DFT results

1. Ba4Zr3S10 (space group I4/mmm): r²SCAN+rVV10 and r²SCAN dominant Raman mode frequency 351 cm^-1, percentage contribution of the strongest mode to the total integrated Raman intensity 47, scattering efficiency of the strongest Raman-active phonon 1100 ×10⁻⁹ per cm per sr, Raman scattering efficiency dS/dΩ summed over all modes 2300 ×10⁻⁹ per cm per sr, directionally averaged high-frequency permittivity 7.40
2. orthorhombic BaYCuS3 (space group Cmcm, #63): r2SCAN meta-GGA dominant Raman mode frequency 65 cm^-1, percentage contribution of the strongest mode to the total integrated Raman intensity 19, scattering efficiency of the strongest Raman-active phonon 130 ×10⁻⁹ per cm per sr, Raman scattering efficiency dS/dΩ summed over all modes 700 ×10⁻⁹ per cm per sr, directionally averaged high-frequency permittivity 6.03
3. Heusler Au2ZrIn (space group Fm-3m, #225): r2SCAN meta-GGA dominant Raman mode frequency 83 cm^-1
4. tetragonal Y2CrO6 (space group I-42m, #121): r2SCAN meta-GGA dominant Raman mode frequency 961 cm^-1, percentage contribution of the strongest mode to the total integrated Raman intensity 46, scattering efficiency of the strongest Raman-active phonon 720 ×10⁻⁹ per cm per sr, Raman scattering efficiency dS/dΩ summed over all modes 1600 ×10⁻⁹ per cm per sr, directionally averaged high-frequency permittivity 4.05
5. CaCu5-type YCu5: r2SCAN meta-GGA dominant Raman mode frequency 149 cm^-1
6. BaAu2SnS4 (space group C2221): r²SCAN+rVV10 and r²SCAN dominant Raman mode frequency 297 cm^-1, percentage contribution of the strongest mode to the total integrated Raman intensity 44, scattering efficiency of the strongest Raman-active phonon 9700 ×10⁻⁹ per cm per sr, Raman scattering efficiency dS/dΩ summed over all modes 22000 ×10⁻⁹ per cm per sr, directionally averaged high-frequency permittivity 6.86
7. orthorhombic K2ZnGe2O6 (space group C2221, #20): r2SCAN meta-GGA dominant Raman mode frequency 813 cm^-1, percentage contribution of the strongest mode to the total integrated Raman intensity 29, scattering efficiency of the strongest Raman-active phonon 71 ×10⁻⁹ per cm per sr, Raman scattering efficiency dS/dΩ summed over all modes 250 ×10⁻⁹ per cm per sr, directionally averaged high-frequency permittivity 2.81
8. orthorhombic RhPS (space group Pca21, #29): r2SCAN meta-GGA dominant Raman mode frequency 434 cm^-1, percentage contribution of the strongest mode to the total integrated Raman intensity 35, scattering efficiency of the strongest Raman-active phonon 3800 ×10⁻⁹ per cm per sr, Raman scattering efficiency dS/dΩ summed over all modes 11000 ×10⁻⁹ per cm per sr, directionally averaged high-frequency permittivity 15.19
9. Heusler YAu2In (space group Fm-3m, #225): r2SCAN meta-GGA dominant Raman mode frequency 65 cm^-1
10. hexagonal NdZn5 (space group P6/mmm, #191): r2SCAN meta-GGA dominant Raman mode frequency 140 cm^-1
11. rhombohedral MoTeSe (space group R3m, #160): r²SCAN+rVV10 and r²SCAN dominant Raman mode frequency 206 cm^-1, percentage contribution of the strongest mode to the total integrated Raman intensity 83, scattering efficiency of the strongest Raman-active phonon 8600 ×10⁻⁹ per cm per sr, Raman scattering efficiency dS/dΩ summed over all modes 10000 ×10⁻⁹ per cm per sr, directionally averaged high-frequency permittivity 14.58
12. orthorhombic MgAl2O4 (space group Cmcm, #63): r2SCAN meta-GGA dominant Raman mode frequency 698 cm^-1, percentage contribution of the strongest mode to the total integrated Raman intensity 26, scattering efficiency of the strongest Raman-active phonon 3.5 ×10⁻⁹ per cm per sr, Raman scattering efficiency dS/dΩ summed over all modes 13 ×10⁻⁹ per cm per sr, directionally averaged high-frequency permittivity 3.09 [measured: MgAl2O4 (Fd-3m): electronic permittivity 2.95 (square of refractive index, labelled sodium D line)]
13. Ca2AlTaO6 (space group P21/c): r2SCAN meta-GGA dominant Raman mode frequency 851 cm^-1, percentage contribution of the strongest mode to the total integrated Raman intensity 37, scattering efficiency of the strongest Raman-active phonon 120 ×10⁻⁹ per cm per sr, Raman scattering efficiency dS/dΩ summed over all modes 340 ×10⁻⁹ per cm per sr, directionally averaged high-frequency permittivity 4.00
14. Sr7H12Cl2 (space group P-6): r2SCAN meta-GGA dominant Raman mode frequency 668 cm^-1, percentage contribution of the strongest mode to the total integrated Raman intensity 17, scattering efficiency of the strongest Raman-active phonon 35 ×10⁻⁹ per cm per sr, Raman scattering efficiency dS/dΩ summed over all modes 210 ×10⁻⁹ per cm per sr, directionally averaged high-frequency permittivity 3.62
15. tetragonal Ag2BeSiS4 (space group I-4, #82): r2SCAN meta-GGA dominant Raman mode frequency 399 cm^-1, percentage contribution of the strongest mode to the total integrated Raman intensity 37, scattering efficiency of the strongest Raman-active phonon 690 ×10⁻⁹ per cm per sr, Raman scattering efficiency dS/dΩ summed over all modes 1900 ×10⁻⁹ per cm per sr, directionally averaged high-frequency permittivity 5.86
16. chalcopyrite In0.5Ga0.5P (space group I-42d, #122): r2SCAN meta-GGA dominant Raman mode frequency 313 cm^-1, percentage contribution of the strongest mode to the total integrated Raman intensity 28, scattering efficiency of the strongest Raman-active phonon 480 ×10⁻⁹ per cm per sr, Raman scattering efficiency dS/dΩ summed over all modes 1700 ×10⁻⁹ per cm per sr, directionally averaged high-frequency permittivity 9.60
17. SrCaMgSbP (space group Cmc21): r²SCAN+rVV10 and r²SCAN dominant Raman mode frequency 56 cm^-1, percentage contribution of the strongest mode to the total integrated Raman intensity 17, scattering efficiency of the strongest Raman-active phonon 440 ×10⁻⁹ per cm per sr, Raman scattering efficiency dS/dΩ summed over all modes 2600 ×10⁻⁹ per cm per sr, directionally averaged high-frequency permittivity 7.92
18. monoclinic Al(OH)2Br·2H2O (space group C2/c, #15): r²SCAN+rVV10 and r²SCAN dominant Raman mode frequency 3528 cm^-1, percentage contribution of the strongest mode to the total integrated Raman intensity 24, scattering efficiency of the strongest Raman-active phonon 100 ×10⁻⁹ per cm per sr, Raman scattering efficiency dS/dΩ summed over all modes 430 ×10⁻⁹ per cm per sr, directionally averaged high-frequency permittivity 2.44
19. scheelite-type BaMoO4 (space group I41/a, #88): r2SCAN meta-GGA dominant Raman mode frequency 907 cm^-1, percentage contribution of the strongest mode to the total integrated Raman intensity 32, scattering efficiency of the strongest Raman-active phonon 250 ×10⁻⁹ per cm per sr, Raman scattering efficiency dS/dΩ summed over all modes 780 ×10⁻⁹ per cm per sr, directionally averaged high-frequency permittivity 3.38
20. monoclinic CaSi7N10 (space group Pc, #7): r2SCAN meta-GGA dominant Raman mode frequency 161 cm^-1, percentage contribution of the strongest mode to the total integrated Raman intensity 15, scattering efficiency of the strongest Raman-active phonon 27 ×10⁻⁹ per cm per sr, Raman scattering efficiency dS/dΩ summed over all modes 190 ×10⁻⁹ per cm per sr, directionally averaged high-frequency permittivity 3.87
21. NaH6TeO6F (space group R3): r²SCAN+rVV10 and r²SCAN dominant Raman mode frequency 661 cm^-1, percentage contribution of the strongest mode to the total integrated Raman intensity 20, scattering efficiency of the strongest Raman-active phonon 110 ×10⁻⁹ per cm per sr, Raman scattering efficiency dS/dΩ summed over all modes 550 ×10⁻⁹ per cm per sr, directionally averaged high-frequency permittivity 2.55
22. rhombohedral Sr2BiIn3O8 (space group R3m, #160): r2SCAN meta-GGA dominant Raman mode frequency 312 cm^-1, percentage contribution of the strongest mode to the total integrated Raman intensity 22, scattering efficiency of the strongest Raman-active phonon 200 ×10⁻⁹ per cm per sr, Raman scattering efficiency dS/dΩ summed over all modes 900 ×10⁻⁹ per cm per sr, directionally averaged high-frequency permittivity 4.14
23. tetragonal LaIn(AsO4)2 (space group I-4, #82): r2SCAN meta-GGA dominant Raman mode frequency 813 cm^-1, percentage contribution of the strongest mode to the total integrated Raman intensity 28, scattering efficiency of the strongest Raman-active phonon 160 ×10⁻⁹ per cm per sr, Raman scattering efficiency dS/dΩ summed over all modes 580 ×10⁻⁹ per cm per sr, directionally averaged high-frequency permittivity 4.02
24. α-Zr(SO4)2: r2SCAN meta-GGA dominant Raman mode frequency 994 cm^-1, percentage contribution of the strongest mode to the total integrated Raman intensity 13, scattering efficiency of the strongest Raman-active phonon 110 ×10⁻⁹ per cm per sr, Raman scattering efficiency dS/dΩ summed over all modes 830 ×10⁻⁹ per cm per sr, directionally averaged high-frequency permittivity 3.28
25. SiTe (space group Cmc21): r²SCAN+rVV10 and r²SCAN dominant Raman mode frequency 69 cm^-1, percentage contribution of the strongest mode to the total integrated Raman intensity 51, scattering efficiency of the strongest Raman-active phonon 39000 ×10⁻⁹ per cm per sr, Raman scattering efficiency dS/dΩ summed over all modes 77000 ×10⁻⁹ per cm per sr, directionally averaged high-frequency permittivity 10.67
26. CdBe2Se3 (space group Fdd2): r2SCAN meta-GGA dominant Raman mode frequency 185 cm^-1, percentage contribution of the strongest mode to the total integrated Raman intensity 33, scattering efficiency of the strongest Raman-active phonon 360 ×10⁻⁹ per cm per sr, Raman scattering efficiency dS/dΩ summed over all modes 1100 ×10⁻⁹ per cm per sr, directionally averaged high-frequency permittivity 5.96
27. Ag2AlAsS4 (space group P1): r2SCAN meta-GGA dominant Raman mode frequency 152 cm^-1, percentage contribution of the strongest mode to the total integrated Raman intensity 18, scattering efficiency of the strongest Raman-active phonon 2700 ×10⁻⁹ per cm per sr, Raman scattering efficiency dS/dΩ summed over all modes 15000 ×10⁻⁹ per cm per sr, directionally averaged high-frequency permittivity 6.65
28. chalcopyrite BeSnAs2: r2SCAN meta-GGA dominant Raman mode frequency 188 cm^-1, percentage contribution of the strongest mode to the total integrated Raman intensity 36, scattering efficiency of the strongest Raman-active phonon 15000 ×10⁻⁹ per cm per sr, Raman scattering efficiency dS/dΩ summed over all modes 42000 ×10⁻⁹ per cm per sr, directionally averaged high-frequency permittivity 11.46
29. cubic YNi2 (space group Fd-3m, #227): r2SCAN meta-GGA dominant Raman mode frequency 185 cm^-1
30. trigonal ordered Ga0.5Al0.5N (space group P3m1, #156): r2SCAN meta-GGA dominant Raman mode frequency 576 cm^-1, percentage contribution of the strongest mode to the total integrated Raman intensity 33, scattering efficiency of the strongest Raman-active phonon 47 ×10⁻⁹ per cm per sr, Raman scattering efficiency dS/dΩ summed over all modes 140 ×10⁻⁹ per cm per sr, directionally averaged high-frequency permittivity 4.76 [measured: Ga0.5Al0.5N (alloy, P63mc): electronic permittivity 4.4 (film, in the basal plane, infrared ellipsometry)]
31. monoclinic Ba2Bi2O2Te3 (space group C2/m, #12): r²SCAN+rVV10 and r²SCAN dominant Raman mode frequency 58 cm^-1, percentage contribution of the strongest mode to the total integrated Raman intensity 22, scattering efficiency of the strongest Raman-active phonon 9500 ×10⁻⁹ per cm per sr, Raman scattering efficiency dS/dΩ summed over all modes 43000 ×10⁻⁹ per cm per sr, directionally averaged high-frequency permittivity 10.43
32. BaAg2SiSe4 (space group I-42m): r²SCAN+rVV10 and r²SCAN dominant Raman mode frequency 227 cm^-1, percentage contribution of the strongest mode to the total integrated Raman intensity 59, scattering efficiency of the strongest Raman-active phonon 1500 ×10⁻⁹ per cm per sr, Raman scattering efficiency dS/dΩ summed over all modes 2500 ×10⁻⁹ per cm per sr, directionally averaged high-frequency permittivity 6.63